DFT results

Within LDA, AlBNAs (space group P-6m2) (on the lattice of AlBNP) is found to have a lowest zone-center optical phonon frequency (negative if imaginary) of -179.1 1/cm.
BiCo4KO7 (space group Cmc21, #36) was studied in r²SCAN, where its theoretical Eg sampled on the k-grid (possibly larger than the full-zone gap, set to 0 when less than 0.1 eV) equals 0.00 eV.
AsP2 (space group C2/m) was studied in PBE+D3(BJ), where its D_calc equals 4.781 g/cm³, its mean NN distance equals 2.474 Å, its length of lattice vector a equals 6.157 Å, its cell length b equals 3.535 Å, its unit-cell parameter c equals 4.368 Å and its cell angle beta (conventional cell) equals 90.33 degrees.
Within GFN1-xTB (tight binding), AlB5N6 (space group Amm2, #38) (remark: doubtful: it relaxed to a cell whose proportions differ from the given one's by over 8%) is found to have an average volume per atom of 11.0 Å³ per atom.
Within GFN1-xTB (tight binding), MoV4N5 (space group R-3m, #166) (remark: doubtful: it relaxed to a cell whose proportions differ from the given one's by over 8%) is found to have a C44 of 59.28 GPa and a Hill-averaged Poisson ratio of 0.412.
A two-dimensional (2D) nanosheet of PtSSe was studied in PW91 (remark: doubtful), where its electron affinity equals 4.84 eV.
Within r²SCAN, tetragonal lead titanium oxide (space group P4mm, #99) (+1.6% uniaxial strain along [110]) is found to have a lowest zone-center optical phonon frequency (negative if imaginary) of 86.07 1/cm.
In2Cu3Ag3 (space group Pmm2, #25) was studied in PET-OMat-S (machine-learned potential), where its bulk modulus equals 87 GPa.
In4PAsSb2 (space group P3m1) (-0.75% biaxial strain in the (0001) plane) was studied in PBE, where its average volume per atom equals 32.1 Å³ per atom.
Within PBEsol, Nb2KRbO6 (space group Amm2, #38) is found to have an E_f of -2.61 eV/atom.
Within LDA, Al2CoRu (space group P4/mmm, #123) is found to have an average volume per atom of 12.0 Å³ per atom.
Within PBE, KP2 (space group Fd-3m, #227) (remark: doubtful) is found to have a DOS within ~0.2 eV of EF of 0.826 states/eV per atom.
zinc-blende carborundum (+1% biaxial strain in the (001) plane) was studied in PBEsol, where its hole effective mass (harmonic mean over directions) equals 0.536 m_e, its E_strain equals 2.684 meV atom⁻¹ and its ⟨σ∥⟩ (tension positive) equals 4.153 GPa. In experiments on unstrained SiC (3C, F-43m), the hole mass is 0.45 m_e.
Within vdW-DF-cx, Fe6Co5Ni (space group Pmmm) (+1.6% uniaxial strain along [010]) is found to have a magnetic moment per atom of 2.17 μ_B/atom.
Within LDA, TaTiSi2 (space group P-6m2, #187) (-3.6% biaxial strain in the (010) plane, other dimensions held) is found to have a DOS within ~0.2 eV of EF of 0.461 states/eV per atom and an average Fermi velocity of 5.940 10⁵ m/s.
Within AM05, CuCo7Ta4 (space group C2/m, #12) is found to have a theoretical Eg of 0.00 eV.
ZnCd2S2Se (space group I-4m2, #119) (+0.5% biaxial strain in the (001) plane) was studied in Stillinger-Weber (force field), where its average volume per atom equals 24.0 Å³ per atom.
Within PBEsol, Ti2PdMnO6 (space group R3, #146) (on the lattice of MnNiTi2O6) is found to have a DOS within ~0.2 eV of EF of 0.322 states/eV per atom, a spin polarisation in the vicinity of the Fermi level of 97.92 % and a maximum atom-resolved spin moment of 3.761 Bohr magnetons.
HfO2 (space group P42/nmc) (+2% biaxial strain in the (110) plane, other dimensions held) was studied in HSE06@PBE, where its theoretical lowest direct bandgap equals 6.502 eV. Experimentally, unstrained HfO2 (monoclinic, P21/c) has a smallest direct gap of 5.61 eV (powder, 300 K, diffuse reflectance).
lithium niobite (LiNbO2) (+2% biaxial strain in the (0001) plane) was studied in PBE, where its theoretical Eg equals 1.56 eV.
Within SevenNet-0 (machine-learned potential), Pt6RhIr (space group P-6m2, #187) (-3.6% biaxial strain in the (0001) plane) is found to have an E_strain of 52.18 meV atom⁻¹ and a ⟨σ∥⟩ (tension positive) of -17.45 GPa.
Within LDA, ZrHf3O8 (space group P-42m, #111) (-3.6% biaxial strain in the (001) plane) (remark: without LO-TO splitting) is found to have a highest-frequency Γ mode without LO–TO splitting of 790 1/cm.
caesium germanium iodide (space group R3m, #160) was studied in PBE, where its electron effective mass m* equals 0.36 m_e.
Within PBE, ScMn2CrN (space group P4/mmm, #123) (remark: doubtful) is found to have an average volume per atom of 11.8 Å³ per atom.
Within PBE, Zn3SeTe2 (space group Imm2) is found to have a lowest zone-center optical phonon frequency (negative if imaginary) of 56.44 1/cm.
Within HSE06, Ge7Si3 (space group R3m, #160) (-3% biaxial strain in the (0001) plane) is found to have a theoretical lowest direct bandgap of 1.348 eV.
Within HSE06@PBE, Al3GaAs4 (space group Amm2, #38) (+2.4% biaxial strain in the (100) plane) is found to have a theoretical Eg of 1.54 eV. In experiments on unstrained Ga0.25Al0.75As (alloy, F-43m), the band gap is 2.0 eV (300 K, indirect, Schottky barrier photoresponse).
gallium(II) chloride (space group Pnna, #52) (+1.5% biaxial strain in the (001) plane) was studied in PET-OMat-S (machine-learned potential), where its E_strain equals 0.334 meV atom⁻¹ and its ⟨σ∥⟩ (tension positive) equals 0.096 GPa.
ScLiSTe (space group Pmm2, #25) (-1% biaxial strain in the (001) plane) was studied in PBEsol, where its length of lattice vector a equals 4.133 Å, its cell length b equals 4.917 Å, its unit-cell parameter c equals 4.220 Å, its D_calc equals 4.096 g/cm³, its mean NN distance equals 2.488 Å and its smallest first-neighbour distance of sulfur equals 2.404 Å.
Within PBE, PdCa4O6 (space group R-3c, #167) (-3.6% biaxial strain in the (0001) plane) is found to have an average volume per atom of 12.4 Å³ per atom.
K6MnO4 (space group P63mc) was studied in PET-OMat-S (machine-learned potential), where its C44 equals 14.30 GPa, its Hill-averaged Poisson ratio equals 0.277, its aggregate compressional wave velocity VP equals 4.387 km/s, its vt (polycrystal) equals 2.437 km/s and its elastic-constant Debye temperature TD equals 298.3 K.
Within PBE, rock-salt vanadium monocarbide (space group Fm-3m, #225) is found to have a bulk modulus of 309 GPa.